First-principles data

compound, symmetry, case, method, result, lab value
SrB4O7, "Pmn21, #31", -, DFT-PBEsol, atomic volume 8.4 A^3/atom, volume 8.42 Å³/atom (diffraction)
LuPrSe3, "Cmcm, #63", -, HSE06+D3, enthalpy of formation -2.19 eV per atom, -
hexagonal TiB2, -, -, DFT-r2SCAN, unit-cell edge length a 3.025 angstrom; c lattice constant 3.222 angstrom, "a = 3.028, c = 3.228 Å"
Cs3Sb2Br9, "P-3m1, #164", based on the r²SCAN-rVV10 crystal structure, DFT-HSE06, computed E_gap 2.38 eV, "optical gap 2.66 eV (powder, exciton absorption peak)"